First-principles data

| compound | space group | case | functional | average volume per atom [Å³/atom] | measured |
|---|---|---|---|---|---|
| Al₂GaInN₄ | R-3m, no. 166 | under 20 GPa | DFT (PBEsol) | 8.9 | - |
| zinc-blende cadmium selenide | F-43m, no. 216 | -0.8% strain applied along the [111] axis | r2SCAN meta-GGA | 28.8 | unstrained CdSe (P63mc): volume = 28.05 Å³/atom (diffraction) |
| O | C2/m | - | HSE06+D3(BJ) | 13.4 | - |
| Ag₂SSe₃SiZn | P1, no. 1 | - | HSE06 hybrid DFT | 23.5 | - |
| Br₂Cl₂HgNa₂ | C2, no. 5 | - | PET-OMAD-S+D3(BJ) (machine-learned potential) | 25.6 | - |
| IrNbPb | F-43m, no. 216 | - | HSE06 hybrid DFT | 20.4 | - |
| MoS₂Se₂Sn | P-6m2, no. 187 | - | r2SCAN+D3(BJ) | 21.5 | - |
| AlAsGa₄Sb₄ | R3m, no. 160 | - | r2SCAN meta-GGA | 27.8 | - |
| fluorite-type nickel disilicide | - | - | DFT-LDA | 12.7 | volume = 13.17 Å³/atom (diffraction) |
| Mg₄STe₃ | Amm2, no. 38 | - | HSE06 hybrid DFT | 30.6 | - |
| In₄NP₃ | P3m1, no. 156 | - | DFT-LDA | 22.2 | - |
| CuPb₂S₃ | Immm, no. 71 | - | MS-B86bl | 23.3 | - |